post-perovskite MgGeO₃ in Cmcm by TM -> cell volume per atom 9.2 Å^3/atom; vs experiment: MgGeO3 (C2/c): volume = 10.88 Å³/atom (293 K, diffraction)
OCl₂ in I4₁/amd by HSE06+D3 -> cell volume per atom 25.4 Å^3/atom
C₁₂H₁₂S₄ in C2/m, P = 4.5 GPa by r2SCAN+D3(BJ) -> cell volume per atom 9.0 Å^3/atom
AlB2-type MgB2 in P6/mmm by PBEsol -> cell volume per atom 9.5 Å^3/atom; vs experiment: volume = 9.68 Å³/atom (diffraction)